BaSn2S5 (Pccn)
functional: HSE06+D3
a-axis length: 6.612 Å
unit-cell edge length b: 10.529 Å
lattice parameter c: 11.134 Å
expt.: a = 6.674, b = 10.607, c = 11.394 Å (293 K, diffraction, on the paper's own axes)

hexagonal chromium(I) hydride (P63/mmc)
functional: B3LYP
remark: in its own antiferromagnetic order
magnetic moment: 0.00 μB per atom

scandium trifluoride (Pm-3m)
functional: MS2
compression modulus: 96 GPa
expt.: bulk modulus = 61 GPa (290 K, neutron powder diffraction)

RbSb (P212121)
functional: vdW-DF-cx
average volume per atom: 41.7 Å³/atom
expt.: volume = 42.17 Å³/atom (diffraction)

magnesia (Fm-3m), on the r2SCAN structure
functional: PBE0
computed min. direct gap: 7.28 eV
expt.: band gap = 7.8 eV

cristobalite-like boron orthophosphate
functional: B3LYP
static relative permittivity: 4.7

AuTeI (P21/c)
functional: revPBE
remark: it relaxed far from the starting structure
heat of formation: -0.17 eV/atom

Cs2Hg3I8 (Cm)
functional: DFT (PBEsol)
average volume per atom: 44.6 Å³/atom
expt.: volume = 45.23 Å³/atom (294 K, diffraction)

lithium metagermanate (Cmc21)
functional: revPBE
heat of formation: -1.85 eV/atom

Cu2MgSiS4 (Pmn21)
functional: r2SCANh
computed min. direct gap: 2.97 eV
expt.: band gap = 3.2 eV (powder, UV/Vis/NIR diffuse reflectance)

ceria (cerium(IV) oxide) (Fm-3m)
functional: DFT (PBEsol)
remark: of the electrons alone, at long wavelengths
real part of the refractive index: 2.79
n_max − n_min: 0.000
expt.: refractive index = 2.2 (cubic, at 5000 nm)

ferroelectric strontium bismuth niobium oxide
functional: r2SCANh
heat of formation: -2.49 eV/atom